According to MACE-MPA-0 (machine-learned potential), TiHf2VO8 in C222 has a cell volume per atom of 13 A^3/atom.
According to PBEsol, Nb2W5 in R-3m (+2% biaxial strain in the (11-20) plane) has a cell volume per atom of 16 A^3/atom.
According to PET-OMAD-S (machine-learned potential), Ca4NiO6 (calcium nickel oxide) in R-3c has a cell volume per atom of 12 A^3/atom.
According to MEAM (force field), the Mn-Fe-Co-Ni compound MnFeCo3Ni3 in P4mm (biaxial ε_∥ = +2.4%, (001) plane) has a cell volume per atom of 11 A^3/atom.
At the PET-OMat-S (machine-learned potential) level, Cd4Zn3S2Se5 in R3m shows a cell volume per atom of 21 A^3/atom.
According to r2SCAN, Sr2LuNbO6 (strontium lutetium niobium oxide) in C2/m has a cell volume per atom of 14 A^3/atom.
According to r2SCAN, NbW3Ni4Ge4 (niobium tungsten nickel germanide) in Pm has a cell volume per atom of 14 A^3/atom.
At the r²SCAN+D3(BJ) level, C26H16 in P-1 shows a cell volume per atom of 9 A^3/atom. When it is measured, the volume is 9.28 Å³/atom (123 K, diffraction).
According to HSE06, CsMnI3 in Pm-3m has a cell volume per atom of 40 A^3/atom. Measurements on CsMnI3 (P63/mmc) find a volume of 40.42 Å³/atom (diffraction).
At the PET-OMAD-S (machine-learned potential) level, HgBe4S2Te3 in R3m shows a cell volume per atom of 21 A^3/atom.
At the r2SCAN level, GaSc2N3 (gallium scandium nitride) in Cmcm shows a cell volume per atom of 13 A^3/atom.
At the SG4 level, the Ca-Au-Al compound Ca2Au5Al2 in P4/mmm shows a cell volume per atom of 20 A^3/atom.
At the r²SCAN+rVV10 level, MoPt2-type VNi2 shows a cell volume per atom of 11 A^3/atom. When it is measured, the volume is 11.57 Å³/atom (diffraction).
According to PBEsol, CaPb3 in Pm-3m (-3% biaxial strain in the (001) plane) has a cell volume per atom of 28 A^3/atom. Experiment gives unstrained CaPb3 (Pm-3m) a volume of 29.25 Å³/atom (diffraction).
At the PBEsol+D3(BJ) level, Kr in Fm-3m shows a cell volume per atom of 46 A^3/atom.
At the PET-MAD-S 1.6 (machine-learned potential) level, CdSnAs2 (cadmium tin arsenide) in Ama2 (biaxial ε_∥ = -1.5%, (001) plane) shows a cell volume per atom of 28 A^3/atom.
According to r2SCAN, the Fe-Co-Cu compound Fe3Co3Cu4 in P3m1 has a cell volume per atom of 11 A^3/atom.
At the r²SCAN+D3(BJ) level, C16H11ClO in P1 shows a cell volume per atom of 10 A^3/atom. Experimentally, C16H11ClO (P1) has a volume of 10.22 Å³/atom (100 K, diffraction).
At the PBEsol level, rock salt InN in Fm-3m shows a cell volume per atom of 13 A^3/atom. In experiments on InN (P63mc), the volume is 15.39 Å³/atom (diffraction).
According to r2SCAN, the Ti-Ni-Cu compound Ti3Ni2Cu in P-3m1 has a cell volume per atom of 14 A^3/atom.
At the PET-OMat-S (machine-learned potential) level, the Fe-In compound Fe2In3 in P-3m1 (biaxial ε_∥ = -1%, (0001) plane) shows a cell volume per atom of 19 A^3/atom.
At the MS0 level, MnP2 (manganese phosphide) in P6/mmm (remark: not the ground state; doubtful: this method may have relaxed the cell to another structure than the given one) shows a cell volume per atom of 16 A^3/atom.
At the EAM (force field) level, the Co-Ni-Cu compound CoNi5Cu10 in Cmmm shows a cell volume per atom of 11 A^3/atom.
According to HSE06, MgZn3SeTe3 in P3m1 has a cell volume per atom of 29 A^3/atom.